compound & symmetry & system & experiment & method & remark & result \\
\hline
tetragonal LuTe$_4$ & P4/nmm & - & - & r2SCAN+rVV10 & - & flat-surface absorptance averaged over the solar spectrum 41 %; localized surface plasmon resonance quality factor −ε$_1$/ε$_2$ at 633 nm 1.47; reflectance R at λ = 633 nm 64 %; visible light transmission (VLT) at 10 nm film thickness 61 %; reflectance contrast between polarisations at 633 nm 58 points \\
monoclinic NaAsS$_2$ & C2/c & start: r²SCAN & NaAsS2 (P21/c): band gap 2.23 eV & GW (G0W0@r2SCAN) & - & calculated bandgap energy 2.47 eV \\
cubic Sr$_4$Au$_3$ & I$\bar{4}$3d & - & - & r2SCAN & - & magnetic moment 0.00 Bohr magnetons per atom \\
GaF2 & Cmc21 & - & - & r2SCAN & - & calculated minimum direct energy gap 3.69 eV \\
LiBe2F5 & C2 & - & - & r2SCAN+rVV10 & - & cell volume per atom 11.2 Å^3/atom \\
SrPtBr6 & R-3m & - & - & r2SCAN+rVV10 & - & magnetic moment 0.00 Bohr magnetons per atom \\
delafossite CuTaN$_2$ & R$\bar{3}$m & - & - & r2SCAN & without LO-TO splitting & highest-frequency Γ mode without LO–TO splitting 795 cm-1 \\
trigonal Rb$_2$LiAlF$_6$ & P$\bar{3}$m1 & - & - & r2SCAN & - & enthalpy of formation -3.44 eV per atom \\
tetragonal Cs$_2$TeI$_2$Cl$_4$ & I4/mmm & start: r²SCAN & - & GW (G0W0@r2SCAN) & - & calculated bandgap energy 2.95 eV \\
Sr4SnW2O12 & R-3 & - & - & r2SCAN & - & r2SCAN electronic dielectric constant 4.17 \\
Na2SrS2 & P-3m1 & - & - & r2SCAN+rVV10 & - & calculated bandgap energy 3.54 eV \\
CrCl2 & Pnnm & - & - & r2SCAN+rVV10 & or more & electron effective mass in the heaviest direction 50 m₀ \\
rhombohedral CsTlO$_2$ & R$\bar{3}$m & - & - & HSE06 & - & calculated bandgap energy 2.09 eV \\
cubic CsNaPbF$_6$ & F$\bar{4}$3m & - & - & r2SCAN & - & electronic contribution to the dielectric constant 2.08; lowest zone-centre optical mode frequency 77 cm-1; highest Γ-point phonon frequency including LO–TO splitting 512 cm-1 \\
orthorhombic Si$_4$OCl$_4$ & Amm2 & - & - & an independent-particle absorption spectrum (r2SCAN+D4, shifted to HSE06's gap) & - & electronic contribution to the relative permittivity at the independent-particle level 3.87; static birefringence Δn (IPA) 0.267; static refractive index in the independent-particle approximation 1.97; calculated offset of the absorption edge above E$_g$ 0.44 eV \\
orthorhombic RbKP$_3$ & Fmmm & - & - & r2SCAN & - & electron density-of-states effective mass 1.071 m₀; electron effective mass in the lightest direction 0.37 m₀; electron effective mass in the heaviest direction 2.20 m₀; splitting between the lowest and next conduction bands at the conduction band minimum 0.38 eV; hole DOS mass 0.825 m₀; hole effective mass in the lightest direction 0.517 m₀ \\
tetragonal SrCu$_2$SiAs & I4mm & - & - & r2SCAN & - & ρ 5.90 g/cm^3; formation energy with respect to competing phases 82 meV atom⁻¹; cohesive energy (E$_{coh}$) 3.95 eV per atom; density of states at the Fermi level 0.23 per eV per atom \\
orthorhombic NaB$_2$P$_2$ & Pmm2 & - & - & r2SCAN & - & minimum plasma energy over polarizations 2.04 eV; flat-surface absorptance averaged over the solar spectrum 50 %; localized surface plasmon resonance quality factor −ε$_1$/ε$_2$ at 633 nm 1.43; reflectance R at λ = 633 nm 57 %; visible light transmission (VLT) at 10 nm film thickness 94 %; reflectance contrast between polarisations at 633 nm 79 points \\
Sc3O3(BO3) & P63/m & - & - & r2SCAN & - & cell volume per atom 11.9 Å^3/atom \\
orthorhombic Na$_2$NbO$_2$N & Cmc2$_1$ & - & - & r2SCAN+rVV10 & - & cell volume per atom 14.1 Å^3/atom \\
tetragonal Mg$_7$Pt$_2$C & I4/mmm & - & - & r2SCAN & - & width of the hyperbolic energy window 0.00 eV; chroma in the L*a*b* color space 2; CIE 1976 lightness (L*) 90; CIELAB a* -2; CIELAB yellow-blue coordinate b* 2; minimum plasma energy over polarizations 2.52 eV \\
orthorhombic Na$_3$PO$_4$ & Pnma & - & - & a learned potential, harmonic, on a structure that the potential relaxed and DFT didn't & - & lowest zone-center optical phonon frequency (MLIP, imaginary shown as negative) 63 cm-1; maximum phonon frequency at Γ from a machine-learned interatomic potential (no NAC) 1109 cm-1; lowest vibrational wavenumber among modes that double the unit cell (machine-learned force field, negative when imaginary) 48 cm-1; highest phonon wavenumber calculated with a machine-learning force field 1134 cm-1; mean phonon frequency ⟨ω⟩ (MLIP) 392 cm-1; ω$_{upper}$/ω$_{lower}$ of the lowest phonon gap (MLIP, 1 if none) 1.26 \\
trigonal YCuSe$_2$ & P3m1 & - & - & HSE06 & - & cell volume per atom 23.5 Å^3/atom \\
monoclinic Ag$_{11}$Sb$_5$Si$_6$Te$_{22}$ & C2 & - & - & r2SCAN+rVV10 & - & ρ 6.38 g/cm^3; formation energy with respect to competing phases 48 meV atom⁻¹; cohesive energy (E$_{coh}$) 3.09 eV per atom \\